| Compound | Symmetry | Case | Functional | Mean atomic volume [Å3/atom] | measured |
|---|---|---|---|---|---|
| hexagonal TaTiAl6 | P-6m2, No. 187 | - | EAM (force field) | 16.9 | - |
| monoclinic Mn4PtO5 | P2/m, No. 10 | - | PBE+U | 13.3 | - |
| hexagonal Cd2PH | P-6m2, No. 187 | under 6 GPa | DFT-r2SCAN | 19.2 | - |
| cubic hafnium monosilicide | Fm-3m, No. 225 | - | DFT (LDA) | 18.1 | HfSi (Pnma): volume = 16.97 Å³/atom (diffraction) |
| tetragonal Al4As3PO16 | I-4, No. 82 | - | DFT-PBE | 16.8 | - |
| monoclinic In2PAs | Cm, No. 8 | (001) biaxial strain, ε = +1.6% | DFT (LDA) | 26.8 | - |
| rhombohedral Zr2CN | R-3m, No. 166 | - | DFT-r2SCAN | 12.6 | - |
| tetragonal La2MnFeO6 | P4/mmm, No. 123 | under 5 GPa | DFT-PBEsol | 10.9 | - |